orthorhombic SnSrO3 (Pnma), Br_O defect (4-fold site), substituted fraction x = 1/24 by HSE → computed largest energy gap near the Fermi level 2.791 eV, computed energy of the lowest unoccupied state relative to the highest occupied state 0.000 eV; vs observed: SnSrO3 (Pnma): optical gap = 3.88 eV (298 K, direct allowed transition, undoped, UV-visible absorption)
Zn3CdTe4 (Pmm2), V_Zn^0 defect (site 1 of 2), 32-site supercell by HSE → computed largest energy gap near the Fermi level 1.915 eV, computed energy of the lowest unoccupied state relative to the highest occupied state 0.000 eV
C-type Lu2Si2O7 by BLYP → computed largest energy gap near the Fermi level 4.855 eV, computed energy of the lowest unoccupied state relative to the highest occupied state 4.855 eV; vs observed: optical gap = 7.15 eV (10 K, exciton peak in synchrotron VUV luminescence excitation)
PtN2 (Pa-3), Ga_Pt defect, substituted fraction x = 1/16 by HSE → computed largest energy gap near the Fermi level 2.212 eV, computed energy of the lowest unoccupied state relative to the highest occupied state 0.000 eV
Zn2CdS2Se (R3m) by MS-B86bl → computed largest energy gap near the Fermi level 1.071 eV, computed energy of the lowest unoccupied state relative to the highest occupied state 1.071 eV
Sn3Ge2SiN8 (R3m) by r²SCAN → computed largest energy gap near the Fermi level 1.143 eV, computed energy of the lowest unoccupied state relative to the highest occupied state 1.143 eV
Mo2SSe3 (Pmm2), neutral Mo vacancy (site 4 of 4), 48-atom cell by GW (G0W0 from r²SCAN) (remark: doubtful) → computed largest energy gap near the Fermi level 0.248 eV, computed energy of the lowest unoccupied state relative to the highest occupied state 0.248 eV
Sn2HfSe6, Ta_Hf defect in a sheet, substituted fraction x = 1/4 by GGA-PBEsol → computed largest energy gap near the Fermi level 0.227 eV, computed energy of the lowest unoccupied state relative to the highest occupied state 0.000 eV
VInO4-I, Ta_V defect (site 1 of 2), substituted fraction x = 1/4 by r²SCAN+rVV10 → computed largest energy gap near the Fermi level 3.466 eV, computed energy of the lowest unoccupied state relative to the highest occupied state 3.466 eV
Sn2ZnMg3O8 (Imm2), V_O^0 defect (next to 3 Mg and 1 Sn), 28-site supercell by DD-r²SCANH+SOC → computed largest energy gap near the Fermi level 3.685 eV, computed energy of the lowest unoccupied state relative to the highest occupied state 3.685 eV
TlLaSeTe (R3m), S_Te defect, doped with 14.3% sulfur by optB88-vdW → computed largest energy gap near the Fermi level 1.378 eV, computed energy of the lowest unoccupied state relative to the highest occupied state 1.378 eV
CdCuAgSiTe4 (I-4) by HSE → computed largest energy gap near the Fermi level 1.177 eV, computed energy of the lowest unoccupied state relative to the highest occupied state 1.177 eV
geikielite (MgTiO3) (R-3), Au substituting for Mg, 1 in 8 by TASK → computed largest energy gap near the Fermi level 1.650 eV, computed energy of the lowest unoccupied state relative to the highest occupied state 0.786 eV; vs observed: undoped MgTiO3 (geikielite, R-3): band gap = 3.7 eV
ZnCd5Te6 (Pm) by HSE → computed largest energy gap near the Fermi level 1.551 eV, computed energy of the lowest unoccupied state relative to the highest occupied state 1.551 eV
Ga6As5Sb (Pmm2), Ga_i^0 defect, 24-site supercell by HSE → computed largest energy gap near the Fermi level 0.461 eV, computed energy of the lowest unoccupied state relative to the highest occupied state 0.000 eV
SnAg2MgSe4 (I-4) by TASK → computed largest energy gap near the Fermi level 1.338 eV, computed energy of the lowest unoccupied state relative to the highest occupied state 1.338 eV